formula  space group  functional  remark  enthalpy of formation [eV per atom]  experiment
Zr$_{3}$CN$_{2}$  Immm, no. 71  DFT (PBE)  doubtful: it includes the strain energy of another functional's geometry  -1.58  -
Tl3VSe4  I-43m  TPSS  doubtful: it includes the strain energy of another functional's geometry  -0.53  -
HgCsSbS$_{3}$  Cmc2$_{1}$, no. 36  DFT-LDA  -  -0.62  -
TaLaO$_{4}$  P2/c, no. 13  DFT (PBEsol)  -  -3.48  -
Hf2V2TiN5  Immm  PET-OMat-S (machine-learned potential)  -  -1.46  -
Ge$_{2}$SiN$_{4}$  P2$_{1}$/m, no. 11  PET-MAD-S 1.6+D3(BJ) (machine-learned potential)  -  -0.61  -
S-phase Al$_{2}$CuMg  -  DFT (PBE)  doubtful: it includes the strain energy of another functional's geometry  -0.18  formation enthalpy -63.3 kJ/mol
HfTi2NiSi4  Pm  DFT (r2SCAN)  -  -0.53  -
ordered Ga$_{0.5}$Al$_{0.5}$As  P3m1, no. 156  DFT (PBEsol)  -  -0.36  -
AlMn$_{3}$  Fm-3m, no. 225  DFT (PBE)  not the ground state; doubtful: the run may have ended in a false, metastable or unconverged electronic or spin state  -0.09  -
WNb$_{3}$Hf$_{2}$N$_{6}$  P3m1, no. 156  PET-MAD-S 1.6 (machine-learned potential)  -  -1.31  -
NbSb$_{5}$O$_{6}$  I4/mmm, no. 139  DFT (PBEsol)  -  -0.85  -